First-principles data

compound, symmetry, theory, result, observed
TiBr4, Pa-3, hybrid DFT (HSE06), computed electronic band gap 4.14 eV, -
δ-AlO(OH), "Pmn2_1, #31", optB88-vdW, bulk modulus K 164 GPa, "bulk modulus = 152 GPa (powder, static compression)"
AuCu3-type LaPd3, -, revPBE+D3, unit-cell parameter a 4.139 angstrom, a = 4.233 Å (ordered Cu3Au type)
Mn3Ta2O8, "I4_1/a, #88", BLYP, volume 12.8 Å3/atom, "volume = 11.81 Å³/atom (100 K, diffraction)"